1. chalcopyrite MgGeAs<sub>2</sub>: SG4 hole effective mass m<sub>h</sub>* harmonically averaged over directions 0.135 m0
2. Ni<sub>2</sub>AgPb in I4/mmm, No. 139: PBEsol formation energy 0.16 eV per atom
3. Ta5VPd2 in P-4m2: PET-OMat-S (machine-learned potential) formation energy -0.11 eV per atom
4. LiNbO3-type LiTaO<sub>3</sub>: PBEsol formation energy -2.76 eV per atom [experiment: formation enthalpy = -2.9418 eV/atom (hexagonal, 298 K)]
5. CsAgCdSe<sub>2</sub> in I-4m2, No. 119: MS-PBEl electron band mass 0.21 m0
6. ordered LiTa<sub>0.5</sub>Nb<sub>0.5</sub>O<sub>2</sub> in P-6m2, No. 187, SL with (m, n) = (3, 3): MACE-MPA-0 (machine-learned potential) cell volume per atom 10.0 Å3/atom
7. La2Co2Si3Ge3 in Pmn21, 2 + 2 superlattice: PET-OMat-S (machine-learned potential) polycrystalline shear modulus in the Voigt-Reuss-Hill approximation 57.86 GPa, Young's modulus (Voigt–Reuss–Hill average) 145.8 GPa, ν<sub>VRH</sub> 0.260, polycrystalline longitudinal elastic wave velocity v<sub>l</sub> 5.249 km s⁻¹, polycrystalline transverse sound velocity 2.990 km s⁻¹, Debye temperature from elastic constants 378.2 K
8. CaCdO<sub>2</sub> in P4/nmm, No. 129, SL with (m, n) = (2, 2): evGW0@r2SCAN calculated band gap 2.47 eV [experiment: Cd0.5Ca0.5O (alloy, Fm-3m): optical gap = 2.83 eV]
9. Ga<sub>2</sub>AlBP<sub>3</sub>Sb in P3m1, No. 156, SL with (m, n) = (1, 1): r2SCAN density of states within about 0.4 eV of the Fermi energy 0.134 states/eV per atom
10. ordered Ta<sub>0.5</sub>Nb<sub>0.5</sub>V<sub>2</sub> in F-43m, No. 216: WC density of states within about 0.4 eV of the Fermi energy 1.346 states/eV per atom
11. Ca<sub>2</sub>Ag<sub>3</sub>Ga in R-3m, No. 166: r2SCAN calculated band gap 0.00 eV
12. HfZr<sub>2</sub>Pt<sub>3</sub> in Immm, No. 71: PET-MAD-S 1.6 (machine-learned potential) formation energy -1.17 eV per atom
13. ordered AgSbTe<sub>0.5</sub>Se<sub>0.5</sub> in Pmc2<sub>1</sub>, No. 26, SL with (m, n) = (1, 1): PET-OMat-S (machine-learned potential) formation energy -0.08 eV per atom
14. NbMoB<sub>4</sub> in P6/mmm, No. 191, SL with (m, n) = (2, 2): r2SCAN cell volume per atom 9.0 Å3/atom
15. Cu<sub>3</sub>FeSe<sub>2</sub>S<sub>2</sub> in P-42m, No. 111, SL with (m, n) = (2, 2): PBEsol density of states within about 0.4 eV of the Fermi energy 0.479 states/eV per atom, spin polarisation in the vicinity of the Fermi level 59.64 %, largest local magnetic moment (spin contribution) 2.637 Bohr magnetons, MAE (positive for easy axis) -0.014 meV per atom, MCA energy density (+ easy axis, − easy plane) -0.114 MJ/m³, M<sub>orb</sub> for the most magnetic atomic species 0.042 Bohr magnetons
16. Rb<sub>2</sub>MnBr<sub>2</sub>Cl<sub>2</sub> in Cmm2, No. 35, SL with (m, n) = (2, 2): LDA (remark: not the ground state) largest local magnetic moment (spin contribution) 4.275 Bohr magnetons, MAE (positive for easy axis) -0.013 meV per atom, MCA energy density (+ easy axis, − easy plane) -0.070 MJ/m³, M<sub>orb</sub> for the most magnetic atomic species 0.009 Bohr magnetons